Calculated properties

crystal, symmetry, case, functional, atomic volume [Å³/atom], lab value
RbKCl2, P4/mmm, +1.5% uniaxial deformation along [100], MACE-MPA-0 (machine-learned potential), 35, -
Heusler MnNi2Ge, Fm-3m, -, DFT-PBEsol, 12, -
MnFe2Ni9, P-3m1, +1.5% uniaxial deformation along [1-100], MEAM (force field), 11, -
Sc3Zn2InO8, Cm, under biaxial strain of +1% in the (010) plane, MACE-MPA-0 (machine-learned potential), 13, -
MgHgH3F, Amm2, -, DFT-PBE, 13, -
Y2NbTe2S, P-3m1, -, DFT-PBE, 24, -
tetragonal Nb4N3, -, under biaxial strain of -1.5% in the (110) plane, PET-OMat-S (machine-learned potential), 12, -
HfNi2Si2, I4/mmm, under biaxial strain of +0.8% in the (001) plane, DFT-PBE, 14, -
HfZrGeSiO8, I-4, -, DFT-PBE, 10, -
10H-SiC, P3m1, -, DFT-r2SCAN, 10, volume 10.34 Å³/atom (diffraction)
HfTiO4, P-4m2, -, MACE-MPA-0 (machine-learned potential), 11, -
Li2BiNbO6, R-3, pressure: 8 GPa, PET-OMat-S (machine-learned potential), 11, -